a tetragonal Ti6GeSi(2 1 0) slab in P-4 was studied in DFT-r2SCAN, where its work function equals 3.93 eV.

Within r2SCAN+rVV10, tetragonal sodium tetrathiostannate in P-421c is found to have a formation energy of -1.15 eV/atom.

As measured, Ca3SiO (Pnma) has a volume of 20.98 Å³/atom (diffraction). Within DFT-HSE06, Ca3SiO in Pnma is found to have a volume of 20.9 Å³/atom.

Within DFT-r2SCAN, orthorhombic BaCu2SnSeS3 in Ama2 is found to have a volume of 24.1 Å³/atom.